Computed values

monoclinic H2CdO2
functional: PBEsol
atomic volume: 9.8 Å³/atom
measured: volume 9.85 Å³/atom (diffraction)

GeSi2N4 [#9], -2.4% uniaxial strain along [010]
functional: PBE
E_strain: 6.499 meV/atom
uniaxial stress (tension positive): -8.145 GPa

GaIn2ScO6 [#146], +2% biaxial strain in the (0001) plane
functional: GW (G0W0@PBE)
computed band gap: 3.13 eV

Ag5InAsO6 [P312]
functional: PBEsol
atomic volume: 13.2 Å³/atom

fluorite SiO2
functional: PBE
total energy with respect to the I4/mmm structure: 1208 meV/atom

GaSbO4 [#152]
functional: LDA
computed band gap: 2.06 eV

Ag3LiO2 [#72], +3.38% shear strain between [010] and [001]
functional: PBEsol
electron effective mass: 1.73 mₑ

Ag2AlGaSe4 [I-4]
functional: PBE
bulk elastic modulus: 52 GPa

Mo2FeRbO8 [#164], +1.5% uniaxial strain along [1-100]
functional: LDA
atomic volume: 15.5 Å³/atom

Ta2LaNaO7 [#123]
functional: PBEsol
atomic volume: 14.8 Å³/atom

Li2Na [#227], at 2.5 GPa
functional: PET-OMat-S (machine-learned potential)
remark: without LO-TO splitting
ω_max(Γ): 427 1/cm

TiBaTe2H2 [#25], +1.5% biaxial strain in the (100) plane
functional: SevenNet-0 (machine-learned potential)
E_strain: 2.793 meV/atom
average in-plane stress (σ_xx + σ_yy)/2 (tensile > 0): 1.420 GPa

Sb2SeTe2, sheet, +2.4% biaxial strain in its plane
functional: PET-OMat-S (machine-learned potential)
remark: without LO-TO splitting
ω_max(Γ): 163 1/cm

BiSnSbTe4, sheet, +1.5% biaxial strain in its plane
functional: PET-OMAD-S (machine-learned potential)
softest optical mode frequency at q = 0 (negative if unstable): 28.27 1/cm

Hg2Zn2S3Se [Pm]
functional: PBEsol
remark: doubtful: it includes the strain energy of another functional's geometry
E_f: -0.44 eV per atom

SnRuSe4 [Cmmm], on the lattice of PbRuSe4
functional: PBE
electronic density of states near the Fermi level (within about 0.4 eV): 0.954 states/eV per atom
highest spin moment of any atom: 0.328 μB

Ba3NP [Pm-3m]
functional: MACE-MPA-0 (machine-learned potential)
remark: without LO-TO splitting
ω_max(Γ): 96 1/cm

CoS2 [Pa-3]
functional: PBE
atomic volume: 13.8 Å³/atom
measured: volume 14.16 Å³/atom (295 K, diffraction)

LuNbO4 [P21]
functional: PBE
atomic volume: 11.8 Å³/atom

NbTiSr2O6 [#123]
functional: LDA
electronic density of states near the Fermi level (within about 0.2 eV): 0.210 states/eV per atom

LiSbTi2S6 [#146], +0.75% uniaxial strain along [0001]
functional: PBE
E_strain: 0.178 meV/atom
uniaxial stress (tension positive): 0.398 GPa

cubic perovskite CaSnO3 [Pm-3m]
functional: GW (G0W0@PBE)
computed band gap: 3.54 eV
measured: CaSnO3 (Pnma): band gap 4.4 eV (powder, diffuse reflectance)

Sr2ZrTiO6 [I4/m]
functional: PBE
atomic volume: 13.3 Å³/atom

GaAgY2 [#123]
functional: LAK
computed band gap: 0.00 eV